MnFeAuC (P2/m) by HSE12 (remark: doubtful) => energy of mixing from Mn2AuC and Fe2AuC in the R-3m structure 0.613 meV/atom
Nb3Rh (Pm-3n), +1% uniaxial strain along [110] by optPBE-vdW => volume 17 Å³ per atom; vs measured: unstrained Nb3Rh (Pm-3n): volume 16.73 Å³/atom (diffraction)